Within AM05, the Ti-Co-Ni-Pt compound Ti₃Co₆NiPt₂ (C2/m) is found to have a net magnetic moment of 0.5 μB per atom.
Within r²SCAN, rocksalt tin telluride is found to have a shear modulus (Hill average) of 30.73 GPa, a Young's modulus (Hill average) of 74.80 GPa, an elastic constant C11 of 126.5 GPa, an elastic constant C12 of 2.81 GPa, an elastic constant C44 of 18.45 GPa and a Poisson's ratio (Hill average) of 0.217. In experiments on SnTe (Fm-3m), the shear modulus is 20.8 GPa (isotropic average of measured elastic constants), the Young's modulus is 51.2 GPa (ultrasonic pulse echo), the C11 is 112.5 GPa (298 K), the C12 is 7.5 GPa (298 K), the C44 is 11.72 GPa (298 K) and the Poisson's ratio is 0.267 (isotropic average of measured elastic constants).
Al₄P₃N (P4̄3m) was studied in GGA-PBEsol, where its Vickers hardness (empirical estimate) equals 8.245 GPa, its longitudinal speed of sound in a polycrystal equals 8.299 km/s, its transverse speed of sound in a polycrystal equals 4.611 km/s and its elastic Debye temperature equals 590.4 K.
Within r²SCAN, ordered Sr₁.₅Ca₀.₅Pt₃Cu (R3m) is found to have a density of states within about 0.4 eV of the Fermi level of 0.434 states/eV per atom, a highest zone-centre vibration of the computed cell of 211.9 cm⁻¹ and an energy of mixing from Ca2Pt3Cu and Sr2Pt3Cu in the R-3m structure of 4.769 meV/atom.